Computed values

## Cu2HfSSe2 (C2/m)
HSE06 results
volume: 20.6 A^3/atom

## BaKSb (No. 216)
PET-MAD-S 1.6 (machine-learned potential) results
volume: 46.5 A^3/atom

## Re6V5Si (No. 65)
PBEsol results
volume: 13.5 A^3/atom

## Ti2ScSb (No. 63)
PBEsol results
volume: 19.5 A^3/atom

## zircon-type CrEuO4
SevenNet-0 (machine-learned potential) results
volume: 15.0 A^3/atom
measured: volume 13.76 Å³/atom (diffraction)

## Sc4SbTe3 (No. 139)
SevenNet-l3i5 (machine-learned potential) results
volume: 25.4 A^3/atom

## CsPbBr3 (P4/mbm)
r2SCAN results
volume: 40.7 A^3/atom
measured: CsPbBr3 (Pnma): volume 39.83 Å³/atom (diffraction)

## Al4Ga2In3ScN10 (No. 5)
r2SCAN results
volume: 12.4 A^3/atom

## Li2CdSiSeS2Te (P1)
PBEsol results
volume: 23.0 A^3/atom

## GeSeTe (P3m1)
r²SCAN+D3(BJ) results
volume: 25.5 A^3/atom

## Pd3PtSi8 (C2/m)
PBEsol results
volume: 15.6 A^3/atom

## BiSc4Te3 (No. 139)
PET-OMat-S (machine-learned potential) results
volume: 26.1 A^3/atom

## Cu4As (No. 87)
r2SCAN results
volume: 12.5 A^3/atom

## Ag2TeS (Cmc21)
PET-MAD-S 1.6 (machine-learned potential) results
volume: 24.9 A^3/atom

## A15 AuTa3 (No. 223)
PBEsol results
volume: 17.3 A^3/atom
measured: volume 17.78 Å³/atom (diffraction)

## aluminium tantalate (No. 13)
PBEsol results
volume: 10.1 A^3/atom
measured: AlTaO4 (C2/m): volume 11.73 Å³/atom (diffraction)